| Crystal | Space group | System | Functional | Remark | Result | experiment |
|---|---|---|---|---|---|---|
| HfTaV4 | R-3m | -3% isotropic strain within the (11-20) plane | PBE | - | c-axis lattice parameter 24.65 Å; crystallographic density Dx 10.03 g/cm^3; ⟨dNN⟩ 2.611 Å; minimum first-shell distance around V 2.450 Å; longest V bond length in the first coordination shell 3.091 Å; out-of-plane strain normal to (11-20) 4.528 % | - |
| CuZnO2 | Cm | under an applied pressure of 12 GPa | PBEsol | - | lattice parameter a 11.75 Å; b-axis lattice constant 3.061 Å; c-axis lattice parameter 5.384 Å; crystallographic density Dx 6.267 g/cm^3; ⟨dNN⟩ 1.888 Å; mean bond length between the Cu site and its 4 nearest neighbours 1.905 Å | - |
| Bi2O3 | Fd-3m | +0.5% isotropic strain within the (111) plane | r2SCAN+D3(BJ) | - | mean atomic volume 18 Å³/atom | unstrained Bi2O3 (P-421c): volume = 16.91 Å³/atom (diffraction) |
| CuAu-ordered Ga0.5Al0.5N | - | - | PBE | - | ΔE relative to Pmc21 11.28 meV per atom | - |
| YAl2InN4 | P2/m | - | PBEsol | - | mean bond length between the Al site and its 6 nearest neighbours 2.110 Å | - |
| Ti3C2 | R3m | +1% biaxial strain in the (0001) plane | optB86b-vdW | - | density of states N(E) averaged over approximately EF ± 0.2 eV 0.461 states/eV per atom | - |
| NiGe2 | Cmce | +2% isotropic strain within the (001) plane | SCAN | - | density of states N(E) averaged over approximately EF ± 0.4 eV 0.372 states/eV per atom | - |
| ordered PbHf0.5Ti0.5S3 | Pmm2 | - | CHGNet 0.3.0 (machine-learned potential) | doubtful: it relaxed to a cell whose proportions differ from the given one's by over 8% | mean atomic volume 25 Å³/atom | - |
| ordered SnS0.5Se1.5 | P3m1 | -1.5% isotropic strain within the (0001) plane | PBE+D3(BJ) | - | lattice parameter a 3.741 Å; c-axis lattice parameter 12.09 Å; crystallographic density Dx 5.740 g/cm^3; ⟨dNN⟩ 2.671 Å; minimum first-shell distance around S 2.610 Å; longest S bond length in the first coordination shell 2.610 Å | - |
| ordered Ba0.5Sr0.5CrO3 | Fm-3m | +2% isotropic strain within the (001) plane | PBE | - | magnetization M 0.0 μB per atom | - |
| ordered AlSe0.75S0.25 | P3m1 | - | MACE-MPA-0+D3(BJ) (machine-learned potential) | - | G_VRH 22.90 GPa; modulus of elasticity (Hill average) 57.61 GPa; elastic modulus C11 99.20 GPa; elastic modulus C12 34.72 GPa; elastic modulus C13 18.81 GPa; elastic modulus C33 45.84 GPa | - |
| α-PbO | P4/nmm | - | LDA | - | wavenumber of the lowest-lying optical phonon at the Brillouin zone centre (negative if imaginary) 87.28 cm-1 | - |
| ordered Zr0.5Ti0.5O2 | I-4m2 | +1.6% isotropic strain within the (001) plane | GW (G0W0@PBE) | - | calculated VBM–CBM gap 3.6 eV | unstrained Zr0.5Ti0.5O2 (alloy, Pbcn): band gap = 3.65 eV (diffuse reflectance at room temperature) |
| Ta2PtNiSi4 | Pm | - | revPBE | - | density of states N(E) averaged over approximately EF ± 0.2 eV 0.506 states/eV per atom | - |
| Ag2AuSn | Pmm2 | - | MACE-MPA-0 (machine-learned potential) | - | G_VRH 14.84 GPa; modulus of elasticity (Hill average) 41.62 GPa; Poisson's ratio (Hill) 0.403; longitudinal wave speed cL in a polycrystal 2.837 km s⁻¹; S-wave velocity of the polycrystalline material 1.146 km s⁻¹; Debye temperature from elastic wave velocities 143.5 K | - |
| ordered Hg0.375Zn0.625S | Pm | - | LDA | - | formation enthalpy -0.6 eV/atom | - |
| AlBN2 | P3m1 | -3.6% biaxial strain in the (0001) plane | PBEsol | - | calculated VBM–CBM gap 3.4 eV | - |
| thortveitite-type Ca2As2O7 | - | - | r²SCAN | - | average electron effective mass 0.53 m_0 | - |
| PtPd2NiSi4 | Pm | +1.5% biaxial strain in (001), no Poisson relaxation | LDA | - | density of states N(E) averaged over approximately EF ± 0.2 eV 0.290 states/eV per atom; strain energy 7.783 meV per atom; half-trace of the in-plane stress tensor (compression negative) 5.746 GPa | - |
| β-NaS | P6_3/mmc | +3% isotropic strain within the (11-20) plane | GW (G0W0@PBEsol) | - | calculated lowest direct bandgap 2.673 eV | - |
| Sr3HfZrO7 | I4mm | on the lattice of Sr3HfTiO7 | PBEsol | - | average electron effective mass 0.49 m_0 | - |
| cubic BaSnO3 | Pm-3m | +0.75% uniaxial strain along [110] | rigid-ion Morse (force field) | - | wavenumber of the lowest-lying optical phonon at the Brillouin zone centre (negative if imaginary) 137.4 cm-1 | - |
| TmLi2In | Fm-3m | - | PBEsol | - | density of states N(E) averaged over approximately EF ± 0.2 eV 2.491 states/eV per atom; mean carrier speed at the Fermi energy 0.913 10⁵ m/s; spin polarisation in the vicinity of the Fermi level -84.75 %; largest atomic spin magnetic moment 1.356 μB | - |
| rutile SnO2 | - | +1.5% biaxial strain in (110), no Poisson relaxation | LDA | - | average electron effective mass 0.16 m_0 | unstrained SnO2 (P42/mnm): electron mass = 0.3 m_e (density-of-states) |
| ordered Sn0.25Si0.25Ge0.5O2 | C2/m | C2/m ordering, 67% unlike pairs | rigid-ion Morse (force field) | - | total energy with respect to the P-1-ordered phase -0.057 meV per atom | - |
| CSn9 | I-4 | - | r²SCAN | doubtful: the result may have an error that comes from the set-up or the analysis | first-shell ⟨d⟩ at the Sn site 2.738 Å | - |
| ordered In0.5Ga0.5S0.5Te0.5 | Fmmm | under an applied pressure of 1 GPa | r²SCAN | - | mean atomic volume 27 Å³/atom | - |
| CdNaO2 | P4/mmm | - | rSCAN | - | mean atomic volume 12 Å³/atom | - |
| PbSrTi2O6 | P4/mmm | +4.5% shear strain between [110] and [001] | PBE | - | ⟨dNN⟩ 2.109 Å; minimum first-shell distance around Pb 2.769 Å; longest Pb bond length in the first coordination shell 2.890 Å | - |
| La4CuAlO8 | C2/m | - | PBEsol | doubtful: the gap is so narrow that the bands may be inverted | direction-averaged hole mass mh (harmonic mean) 3.276 m_0 | - |
| TaTiC2 | R-3m | +2.4% uniaxial strain along [1-100] | PBE | - | mean atomic volume 11 Å³/atom | - |
| ZnF2 | P6_222 | - | PBEsol | - | crystallographic density Dx 2.538 g/cm^3; ⟨dNN⟩ 1.900 Å; lattice parameter a 5.967 Å; c-axis lattice parameter 6.580 Å; mean bond length between the Zn site and its 4 nearest neighbours 1.900 Å | ZnF2 (tetragonal, P42/mnm): density = 4.84 g/cm³ |